According to DFT-HSE06, Fe incorporated on the Si sublattice in Ba₃SiO₅ (#140) (1-in-4 replacement) has a calculated maximum gap around the Fermi energy of 2.146 eV, a calculated energy separation between the highest filled and lowest empty states of 1.219 eV, a M_tot per cell of 4 μ_B and a maximum spin magnetic moment on a single atom of 3.296 μ_B.
At the DFT-r2SCAN level, the (110) surface plane of AuInSn (#216) (film thickness 9.3 Å) shows a near-Fermi-level density of states (DOS, window half-width ≈ 0.2 eV) of 0.290 states/eV per atom.
According to DFT-r2SCAN, a neutral Zr vacancy in ZrTiPd (P4/mmm) (54-atom cell) has a mean outward relaxation of the nearest neighbours around the defect of -0.019 Å and a maximum host-atom displacement Δr_max of 0.126 Å.
According to MS-PBEl, the (10-10) surface of NbIrCo (P63/mmc) (10.9 Å film) has an electron work function of 3.5 eV.
According to MVS, HfTiMo₂N₂ (#74) has a calculated E_g of 0.0 eV.
At the WC level, Au incorporated on the Pt sublattice in fluorite-type PtSn₂ (1-in-8 replacement) shows a near-Fermi-level density of states (DOS, window half-width ≈ 0.4 eV) of 0.402 states/eV per atom.
According to BEEF-vdW, Ga4SbP3 (P63mc) has a formation energy from the elements of -0.3 eV atom⁻¹.
At the HSE06+D3(BJ) level, Ge incorporated on the Ga sublattice (site 1 of 8) in Ga₈TeSe₅S₂ (#6) (1-in-32 replacement) shows a calculated maximum gap around the Fermi energy of 1.347 eV and a calculated energy separation between the highest filled and lowest empty states of 0.000 eV.
At the sX-LDA level, orthorhombic antiperovskite Ba₃GeO shows a calculated direct band gap of 0.381 eV. In experiments on it, the optical gap is 0.58 eV (at an unstated temperature, by diffuse reflectance, on a polycrystal).
At the DFT-HSE06 level, Sb substituting for Pb in α-PbO2 (Pbcn) (1 in 8) (remark: doubtful: it includes the strain energy of another functional's geometry) shows a substitution energy of -2.7 eV.
At the DFT-PBEsol level, the (101) surface plane of CaLaCo₄As₄ (#123) (film thickness 3.7 Å) shows a ⟨d_NN⟩ of 2.373 Å, a film thickness t from the outermost nuclear positions of 3.862 Å and a shortest nearest-neighbor distance of 2.247 Å.
At the HISS level, Co₃Pt₄Cu (#123) shows a calculated E_g of 0.0 eV.
According to DFT-PBEsol, the (100) surface plane of V₃Ru₄Ni (#139) (film thickness 8.4 Å) has an electron work function of 4.9 eV.
According to DFT (LDA), BaMgAsH (#129) has a formation energy from the elements of -0.9 eV atom⁻¹.
According to DFT-PBEsol, a neutral vacant Sn site (8-fold site) in CsRb₃Cd₂Sn₂ (#6) (32 atoms/cell) (remark: doubtful) has a M_tot per cell of 0.260 μ_B and a maximum spin magnetic moment on a single atom of 0.012 μ_B.
At the DFT-PBEsol level, Ru₃OsP₂O₁₀ (#12) shows a near-Fermi-level density of states (DOS, window half-width ≈ 0.4 eV) of 0.197 states/eV per atom and an alloy formation enthalpy from the I41/amd parent compounds Os₂PO₅ and Ru₂PO₅ of -4.347 meV atom⁻¹.
At the DFT-HSE06 level, Hf₄Bi₇Sb (#121) shows a V/N of 26 Å3/atom.
At the PBEsol+SOC level, the (010) surface plane of CaMn₂Bi₂ (#11) (film thickness 4.0 Å) (remark: not the ground state) shows a surface energy γ of 0.8 J/m^2.
According to DFT-PBEsol, the (010) surface plane of CaLaNiCu (#38) (film thickness 3.9 Å) has a calculated E_g of 0.0 eV.
At the SOGGA level, a thin film exposing the (112̄0) face of WTi₂VC₄ (≈8-Å-thick layer) shows an electron work function of 4.1 eV.
According to DFT-PBEsol, Ca₇ZnRu₂O₁₂ (#155) has a magnetic moment of 0.2 μB per atom.
According to DFT-PBEsol, the (112̄0) surface plane of ScVO₃ (#148) (film thickness 10.3 Å) has a near-Fermi-level density of states (DOS, window half-width ≈ 0.2 eV) of 0.491 states/eV per atom, a spin polarization P close to the Fermi level of 99.54 % and a maximum spin magnetic moment on a single atom of 1.683 μ_B.
According to HSE12s, the (100) surface of SbTeSe (C2/m) (18.8 Å film) (remark: doubtful) has an electron work function of 5.6 eV.
At the DFT-HSE06 level, the (110) surface plane of Sr₂SnO₄ (#64) (film thickness 10.4 Å) shows a VBM depth below vacuum of 6.0 eV.